Computed values

| crystal | symmetry | case | experiment | functional | remark | result |
|---|---|---|---|---|---|---|
| rock-salt PbSe | Fm-3m | -3.6% uniaxial strain along [111] | unstrained PbSe (cF8, Fm-3m): a = 6.12 Å; unstrained PbSe (clausthalite, cubic, Fm-3m): density 8.1 g/cm³ (single crystal) | HSE | - | lattice constant a 6.150 Å; density 8.183 g/cm³; mean distance to the nearest neighbour 3.075 Å; shortest distance from Pb to its first shell of neighbours 3.075 Å; longest distance from Pb to its first shell of neighbours 3.075 Å; mean transverse strain 1.248 % |
| Cd2GeSe4 | I-42m | +2.4% biaxial strain in the (001) plane | - | r²SCAN | - | lattice constant a 6.314 Å; lattice constant c 10.23 Å; density 4.997 g/cm³; mean distance to the nearest neighbour 2.454 Å; shortest distance from Se to its first shell of neighbours 2.367 Å; longest distance from Se to its first shell of neighbours 2.669 Å |
| MgAcGeBr | #166 | pressurized to 1.5 GPa | - | r²SCAN+D3(BJ) | - | lattice constant a 4.520 Å; lattice constant c 39.71 Å; density 5.727 g/cm³; mean distance to the nearest neighbour 2.938 Å; shortest distance from Mg to its first shell of neighbours 2.732 Å; longest distance from Mg to its first shell of neighbours 2.765 Å |
| rock salt ZnO | - | - | a = 4.28 Å (rock-salt (NaCl), metastable, retained after pressure release, energy-dispersive X-ray diffraction), density 6.91 g/cm³ (rock salt) | r²SCAN | - | lattice constant a 4.268 Å; density 6.955 g/cm³; mean distance to the nearest neighbour 2.134 Å; shortest distance from O to its first shell of neighbours 2.134 Å; longest distance from O to its first shell of neighbours 2.134 Å |
| chalcopyrite CuInSe2 | I-42d | +0.8% uniaxial strain along [110] | unstrained CuInSe2 (chalcopyrite, I-42d): a = 5.784, c = 11.614 Å (300 K, slightly In-rich, X-ray powder diffraction), density 5.77 g/cm³ | r²SCAN | - | lattice constant a 5.827 Å; lattice constant c 11.61 Å; density 5.667 g/cm³; mean distance to the nearest neighbour 2.473 Å; shortest distance from Cu to its first shell of neighbours 2.424 Å; longest distance from Cu to its first shell of neighbours 2.426 Å |
| YTi2Ga4 | #139 | - | a = 6.712, c = 5.484 Å (diffraction) | r²SCAN | - | lattice constant a 6.717 Å; lattice constant c 5.449 Å; density 6.261 g/cm³; mean distance to the nearest neighbour 2.698 Å |
| Nb2Mo2CN2 | Imm2 | - | - | r²SCAN | - | lattice constant a 4.337 Å; lattice constant b 4.371 Å; lattice constant c 8.521 Å; density 8.589 g/cm³; mean distance to the nearest neighbour 2.142 Å |
| Na2HgSiS4 | I-42m | -4.5% uniaxial strain along [110] | - | HSE | - | lattice constant a 5.421 Å; lattice constant c 12.97 Å; density 3.515 g/cm³; mean distance to the nearest neighbour 2.324 Å; shortest distance from Na to its first shell of neighbours 2.714 Å; longest distance from Na to its first shell of neighbours 2.714 Å |
| WMo3Te8 | #44 | - | - | r²SCAN+rVV10 | - | lattice constant a 3.544 Å; lattice constant b 28.34 Å; lattice constant c 6.134 Å; density 8.044 g/cm³; mean distance to the nearest neighbour 2.721 Å; shortest distance from Mo to its first shell of neighbours 2.721 Å |
| RbCuO | I4/mmm | - | a = 9.541, c = 5.812 Å (diffraction) | r²SCAN | - | lattice constant a 9.476 Å; lattice constant c 5.822 Å; density 4.193 g/cm³; mean distance to the nearest neighbour 2.162 Å |
| La3FeBi | #160 | ε_biax = -1% in the (0001) plane | - | r²SCAN | - | lattice constant a 7.353 Å; lattice constant c 9.268 Å; density 7.823 g/cm³; mean distance to the nearest neighbour 2.698 Å; shortest distance from Bi to its first shell of neighbours 3.677 Å; longest distance from Bi to its first shell of neighbours 3.781 Å |
| LiAuP2 | C2/m | - | - | r²SCAN | doubtful | lattice constant a 9.215 Å |
| Rh3AsP | #24 | ε_biax = +1.6% in the (100) plane | - | r²SCAN | - | lattice constant a 4.734 Å; lattice constant b 4.899 Å; lattice constant c 12.80 Å; density 9.276 g/cm³; mean distance to the nearest neighbour 2.375 Å; shortest distance from P to its first shell of neighbours 2.327 Å |
| SiHF3 | #36 | pressurized to 1.5 GPa | - | HSE06+D3 | - | lattice constant a 5.579 Å; lattice constant b 5.827 Å; lattice constant c 8.032 Å; density 2.190 g/cm³; mean distance to the nearest neighbour 1.526 Å; shortest distance from H to its first shell of neighbours 1.447 Å |
| Sn2Bi2Te5 | #8 | - | - | r²SCAN | - | lattice constant a 14.17 Å; lattice constant b 6.334 Å; lattice constant c 10.01 Å; density 6.724 g/cm³; mean distance to the nearest neighbour 2.998 Å; β of the conventional cell 134.7 ° |
| Cs4Au2PAs | #38 | - | - | r²SCAN | - | lattice constant a 6.758 Å; lattice constant b 11.05 Å; lattice constant c 7.735 Å; density 5.931 g/cm³; mean distance to the nearest neighbour 3.046 Å |
| ZrWN2 | #174 | - | - | r²SCAN | - | lattice constant a 5.266 Å; lattice constant c 5.855 Å; density 10.74 g/cm³; mean distance to the nearest neighbour 2.097 Å |
| Cs2SeI4 | #139 | ε_biax = -1.5% in the (001) plane | - | r²SCAN | - | lattice constant a 8.330 Å; lattice constant c 10.47 Å; density 3.895 g/cm³; mean distance to the nearest neighbour 3.149 Å; shortest distance from Cs to its first shell of neighbours 3.942 Å; longest distance from Cs to its first shell of neighbours 3.942 Å |
| LiCu2Si | #225 | pressurized to 5 GPa | LiCu2Si (Fm-3m) at ambient pressure: a = 5.776 Å (diffraction) | GGA-PBEsol | - | lattice constant a 5.614 Å; density 6.087 g/cm³; mean distance to the nearest neighbour 2.431 Å; shortest distance from Li to its first shell of neighbours 2.431 Å; longest distance from Li to its first shell of neighbours 2.431 Å |
| Ti6O | #162 | +1% strain applied along the [11-20] axis | unstrained Ti6O (P-31m): a = 5.13, c = 4.74 Å (diffraction) | r²SCAN | - | lattice constant a 5.099 Å; lattice constant c 4.719 Å; density 4.705 g/cm³; mean distance to the nearest neighbour 2.089 Å; shortest distance from Ti to its first shell of neighbours 2.084 Å; longest distance from Ti to its first shell of neighbours 2.099 Å |
| In4NP3 | #160 | ε_biax = +3% in the (0001) plane | - | r²SCAN | - | lattice constant a 4.143 Å; lattice constant c 38.87 Å; density 4.883 g/cm³; mean distance to the nearest neighbour 2.438 Å; shortest distance from P to its first shell of neighbours 2.542 Å; longest distance from P to its first shell of neighbours 2.556 Å |
| Au3AsTe4 | I-42m | +0.75% biaxial strain in the (001) plane | - | r²SCAN | - | lattice constant a 6.327 Å; lattice constant c 12.29 Å; density 7.937 g/cm³; mean distance to the nearest neighbour 2.709 Å; shortest distance from As to its first shell of neighbours 2.727 Å; longest distance from As to its first shell of neighbours 2.727 Å |
| cinnabar (HgS) | - | - | a = 4.149, c = 9.495 Å (cinnabar, 298 K, X-ray diffraction), density 8.12 g/cm³ (cinnabar, 293 K) | rVV10 | - | lattice constant a 4.250 Å; lattice constant c 9.700 Å; density 7.640 g/cm³; mean distance to the nearest neighbour 2.442 Å |
| CrB-type VB | Cmcm | - | a = 3.06, b = 8.048, c = 2.972 Å (on the paper's own axes), density 5.6 g/cm³ | r²SCAN | - | lattice constant a 3.030 Å; lattice constant b 8.005 Å; lattice constant c 2.957 Å; density 5.718 g/cm³; mean distance to the nearest neighbour 2.005 Å; shortest distance from B to its first shell of neighbours 1.787 Å |
| Pb5S2Se2Te | #160 | -1% strain applied along the [0001] axis | - | HSE | - | lattice constant a 4.367 Å; lattice constant c 52.82 Å; density 7.914 g/cm³; mean distance to the nearest neighbour 3.052 Å; shortest distance from Te to its first shell of neighbours 3.209 Å; longest distance from Te to its first shell of neighbours 3.213 Å |
| Ga2Se5 | C2/m | - | - | r²SCAN+D3(BJ) | - | lattice constant a 12.47 Å; lattice constant b 3.781 Å; lattice constant c 9.121 Å; density 5.087 g/cm³; mean distance to the nearest neighbour 2.420 Å; β of the conventional cell 125.8 ° |
| Ba2Ge | #225 | - | - | r²SCAN | - | lattice constant a 8.011 Å; density 4.487 g/cm³; mean distance to the nearest neighbour 3.469 Å; mean distance from Ba to its 4 nearest neighbours 3.469 Å |
| Cs2Sr2AsSb | #99 | - | - | r²SCAN | - | lattice constant a 5.592 Å; lattice constant c 8.623 Å; density 3.928 g/cm³; mean distance to the nearest neighbour 3.387 Å; mean distance from Sr to its 4 nearest neighbours 3.234 Å |
| LiScPtSn | #216 | - | - | r²SCAN | - | lattice constant a 6.486 Å; density 8.901 g/cm³; mean distance to the nearest neighbour 2.809 Å |
| Ga2Al2PAs3 | #42 | ε_biax = -1.5% in the (001) plane | - | r²SCAN | - | lattice constant a 7.832 Å; lattice constant b 7.832 Å; lattice constant c 11.38 Å; density 4.273 g/cm³; mean distance to the nearest neighbour 2.395 Å; shortest distance from P to its first shell of neighbours 2.369 Å |
| TlPF6 | R-3m | +0.8% biaxial strain in the (0001) plane | - | r²SCAN | doubtful: two programs disagree under PBEsol | lattice constant a 7.482 Å; shortest distance from Tl to its first shell of neighbours 3.015 Å; longest distance from Tl to its first shell of neighbours 3.049 Å |
| HfTi2V6Mn3 | #71 | ε_biax = -1.2% in the (001) plane | - | r²SCAN | - | lattice constant a 4.156 Å; lattice constant b 8.606 Å; lattice constant c 8.995 Å; density 7.688 g/cm³; mean distance to the nearest neighbour 2.491 Å; shortest distance from Ti to its first shell of neighbours 2.544 Å |